formula	symmetry	system	lab value	method	remark	volume [Å³/atom]
Sr2Au4ZnAgAl4	C2/m	-	-	r2SCAN	-	21
tetragonal aluminum arsenate	I$\bar{4}$	+3% (001) biaxial strain	unstrained AlAsO4 (P3121): volume = 13.63 Å³/atom (293 K, diffraction)	r2SCAN	-	17
rhombohedral In$_4$Au$_2$Ni	R$\bar{3}$m	-	-	r2SCAN	-	21
chalcopyrite silver aluminum sulfide	I$\bar{4}$2d	+1% [001] uniaxial strain	unstrained AgAlS2 (I-42d): volume = 20.80 Å³/atom (diffraction)	PBEsol	-	21
tetragonal WTi$_4$	I4/m	-	-	HSEsol	-	17
tetragonal ordered AuIn$_{0.5}$Ga$_{0.5}$Te$_2$	I$\bar{4}$	P = 8 GPa	-	r2SCAN	-	28
La6Sc2SO	Fm-3m	-	-	MACE-MPA-0 (machine-learned potential)	-	30
BaSrCu4	Immm	-	-	r²SCAN+rVV10	-	23
hcp Ru	P63/mmc	-1% uniaxial strain along [1-100]	unstrained Ru (P63/mmc): volume = 13.57 Å³/atom (diffraction)	PET-MAD-S 1.6 (machine-learned potential)	-	13
trigonal ordered Mg$_{0.25}$Cd$_{0.75}$S	P3m1	-	-	WC	-	24
rhombohedral MoV$_2$TaO$_6$	R3	-	-	HSE06	doubtful	11
trigonal ordered Ba$_{0.5}$Sr$_{0.5}$CuAs	P$\bar{3}$m1	-	-	r²SCAN+SOC	-	24
hexagonal TlY$_2$RbS$_4$	P$\bar{6}$m2	-	-	PBEsol+SOC	-	26
trigonal NiSrSO$_6$	P312	-	-	PBEsol	-	11
tetragonal ordered Ba$_{0.5}$Ca$_{0.5}$WO$_4$	I$\bar{4}$	-	-	WC	-	15
orthorhombic SnSi$_2$	Imma	-2.25% (001) biaxial strain	-	PBEsol	-	23
tetragonal samarium oxybromide	P4/nmm	-	volume = 20.50 Å³/atom (diffraction)	GAM	-	24
rhombohedral ordered CaS$_{0.5}$Se$_{0.5}$	R$\bar{3}$m	-	-	r²SCAN-L	-	24
rhombohedral Ga$_3$BP$_4$	R3m	+1% [0001] uniaxial strain	-	rVV10	-	19
Al4NSb3	I-42m	-	-	r2SCAN	-	23
monoclinic Sn$_2$Cu$_2$Sr	C2/m	-	-	HSEsol+SOC	-	22
orthorhombic ordered Cs$_{0.25}$Rb$_{0.5}$K$_{0.25}$H	Cmmm	-	-	PET-OMat-S (machine-learned potential)	-	28
hexagonal NiZrGe	P$\bar{6}$2m	-	-	r2SCAN	-	16
cubic RuMnNb$_2$	Fm$\bar{3}$m	-	-	revTPSS	-	15